First-principles data

r2SCAN+rVV10 gives NaInSeS in R3m a K0 of 50 GPa.
DFT-r2SCAN gives Nb3ZrN4 in #187 a heat of formation of -1.4 eV atom⁻¹.
Boltzmann equation in PET-MAD, on a structure that the potential relaxed and DFT didn't gives MgSe in #194 (temperature: 300) an isotropic average of the lattice thermal conductivity κl at room temperature from MLP-based BTE calculations of 5.48 W/(m K), a lattice thermal conductivity along the most conductive direction at room temperature from the Boltzmann transport equation with a machine-learned potential of 6.75 W/(m K), a lowest directional lattice thermal conductivity at room temperature from the Boltzmann transport equation with a machine-learning interatomic potential of 4.85 W/(m K), a ratio of maximum to minimum directional lattice thermal conductivity at room temperature from the Boltzmann transport equation with a machine learning interatomic potential of 1.39, a κL,avg (300 K, isotopically pure, BTE, MLIP) of 5.67 W/(m K) and an average phonon linewidth as a percentage of frequency at room temperature from a BTE calculation with a machine learning potential (MLP) of 2.69 %.
DFT-r2SCAN predicts that DyMg4Cd3 in R-3m has a shear modulus μ of 26 GPa and a Young's modulus of elasticity of 67 GPa.
Boltzmann equation in r2SCAN gives kesterite-type ZnCu2SiSe4 (temperature: 300) an avg. lattice thermal conductivity (LTC) at room temperature with the r2SCAN meta-GGA of 5 W/(m K), a r2SCAN BTE phonon thermal conductivity κph in the direction of poorest heat conduction at room temperature of 4.97 W/(m K), a κL,max/κL,min at room temperature (r2SCAN, BTE) of 1.04, a mean ratio of phonon line width to phonon frequency at room temperature (DFT-BTE, r2SCAN) of 2.23 % and a r2SCAN BTE coherent share of κ_lat at room temperature of 2.40 %.
DFT-r2SCAN gives In2Y3Ca2RbTe8 in #12 (temperature: 300) a lattice contribution to the c-axis thermal conductivity at room temperature from Boltzmann transport theory at the r2SCAN level of 1.22 W/(m K).
DFT-HSE06 predicts that Mg6SeS5 in C2/m has a V/N of 18 Å3/atom.
DFT-HSE06 gives RhSiSe in #14 a calculated energy gap of 1.1 eV.
DFT-r2SCAN gives Hf2TiB4N in R-3m a mass per unit volume of 9.76 g/cc, an E_hull (compound itself excluded from the hull) of 43 meV/atom, a cohesive energy per atom of 7.13 eV atom⁻¹ and a DOS at the Fermi level of 0.19 per eV per atom.
HSE06, on the structure from HSEsol, of the electrons alone, at long wavelengths gives pyrochlore Ti2Y2O7 an index of refraction calculated with HSE06 of 2.202 and a birefringence Δn calculated with HSE06 of 0.000. In the lab, it shows a refractive index of 2.34 (quoted bulk value).
SCAN predicts that Tl2Nb2O7 in I212121 has a heat of formation of -2.1 eV atom⁻¹.
Boltzmann equation in PET-MAD, on a structure that the potential relaxed and DFT didn't gives Sn2Cu2Pt8Y5Lu5Sb8 in #82 (temperature: 300) an isotropic average of the lattice thermal conductivity κl at room temperature from MLP-based BTE calculations of 2.43 W/(m K), a lattice thermal conductivity along the most conductive direction at room temperature from the Boltzmann transport equation with a machine-learned potential of 2.65 W/(m K), a lowest directional lattice thermal conductivity at room temperature from the Boltzmann transport equation with a machine-learning interatomic potential of 2.32 W/(m K), a ratio of maximum to minimum directional lattice thermal conductivity at room temperature from the Boltzmann transport equation with a machine learning interatomic potential of 1.14, a κL,avg (300 K, isotopically pure, BTE, MLIP) of 2.43 W/(m K) and an average phonon linewidth as a percentage of frequency at room temperature from a BTE calculation with a machine learning potential (MLP) of 1.00 %.
DFT-r2SCAN gives IrTiSbO6 in #102 (temperature: 300) a lattice thermal conductivity along the most conductive direction at room temperature (BTE, r2SCAN) of 18.42 W/(m K), an average LTC at room temperature excluding isotope scattering, from r2SCAN Boltzmann transport calculations of 18.17 W/(m K), a four-phonon contribution to the total scattering rate of heat-carrying phonons at room temperature (BTE, r2SCAN) of 3.5 %, a thermal-conductivity-weighted median phonon mean free path at room temperature from r2SCAN BTE calculations of 81.0 nm, an a-axis lattice thermal conductivity at room temperature (r2SCAN, phonon BTE) of 18.42 W/(m K) and a lattice thermal cond. κ_latt ∥ b (T = 300 K, r2SCAN, Boltzmann eq.) of 18.42 W/(m K).
DFT-r2SCAN predicts that In4Bi3 in I-43d has a total magnetic moment per atom of 0.0 μB/atom.
DFT-r2SCAN predicts that VCuF4 in #14 has a shear modulus μ of 24 GPa and a Young's modulus of elasticity of 63 GPa.
DFT-r2SCAN gives TiHgCu2Te4 in #111 a mass per unit volume of 6.30 g/cc, an E_hull (compound itself excluded from the hull) of -13 meV/atom and a cohesive energy per atom of 3.18 eV atom⁻¹.